DFT results

When AuPd3 (I4/mmm) is calculated with hybrid DFT (HSE06), the density of states N(E) averaged over approximately EF ± 0.2 eV is 0.913 states/eV per atom and the Fermi velocity averaged over the Fermi surface is 4.024 10⁵ m/s. We ran DFT (PBEsol) on chalcopyrite MgGeAs2 (remark: doubtful) and found that its static dielectric constant ε0 is 14. When YLa3O (Pm-3m) (at 1 GPa) is calculated with MACE-MPA-0 (machine-learned potential), the lowest optical phonon frequency at Γ (imaginary shown as negative) is 59.17 cm^-1. We ran RPA@r2SCAN on Na2Ge2O5 (C2/m) and found that its formation energy per atom is -1.8 eV/atom. Experimentally, As2Te3 (alpha, monoclinic, C2/m) has a highest zone-centre phonon of 200 cm⁻¹ (powder, 300 K, Raman spectroscopy). We ran PET-OMat-S+D3(BJ) (machine-learned potential) on As2Te3 (Pnma) (remark: without LO-TO splitting) and found that its maximum zone-center phonon frequency (no LO-TO splitting) is 205 cm^-1. We ran PET-MAD-S 1.6 (machine-learned potential) on PtV5 (C2/m) and found that its lowest optical phonon frequency at Γ (imaginary shown as negative) is 136.8 cm^-1. Measurements on InYO3 (P63cm) find a highest zone-centre phonon of 611 cm⁻¹ (powder, 295 K, Raman). We ran DFT (PBEsol) on orthorhombic InYO3 (remark: without LO-TO splitting) and found that its maximum zone-center phonon frequency (no LO-TO splitting) is 613 cm^-1. We ran MS0 on ZnCuHf (P-6m2) and found that its density of states N(E) averaged over approximately EF ± 0.2 eV is 0.613 states/eV per atom and its Fermi velocity averaged over the Fermi surface is 4.958 10⁵ m/s. When V2TaC2 (C2/c) is calculated with MACE-MPA-0 (machine-learned potential), the G_VRH is 116.7 GPa, the Young's modulus E in the Hill approximation is 304.8 GPa, the νH is 0.306, the longitudinal wave velocity of the polycrystalline aggregate is 6.743 km s⁻¹, the aggregate shear-wave velocity VS is 3.564 km s⁻¹ and the Debye temperature from elastic constants is 531.9 K. We ran hybrid DFT (HSE06) on RuNi2Al3 (P4/mmm) and found that its density of states N(E) averaged over approximately EF ± 0.2 eV is 0.219 states/eV per atom. As measured, unstrained Zr2Si (I4/mcm) has a volume of 19.29 Å³/atom (diffraction). When Zr2Si (I4/mcm) (+1.6% biaxial strain in the (001) plane) is calculated with DFT (PBEsol), the cell volume per atom is 19 Å³/atom. When InTlK2Br4 (P2/m) is calculated with DFT (PBEsol), the formation energy per atom is -1.3 eV/atom. When CoZn3N (P4/mmm) is calculated with DFT (PBEsol), the cell volume per atom is 12 Å³/atom. When TiSSe (Pmn2_1) is calculated with optB86b-vdW, the density of states N(E) averaged over approximately EF ± 0.4 eV is 0.312 states/eV per atom. We ran DFT (r2SCAN) on InCu3Ag2 (P-62m) and found that its formation energy per atom is 0.1 eV/atom. We ran DFT (PBEsol) on MoZrSiGe (Pmm2) and found that its B0 is 153 GPa.